Computed values

tetragonal SrTiO3 in I4/mcm
functional: HSE06
calculated band-gap energy: 3.4 eV
lab value: band gap = 3.22 eV (perovskite, single crystal, 8 K, photoluminescence)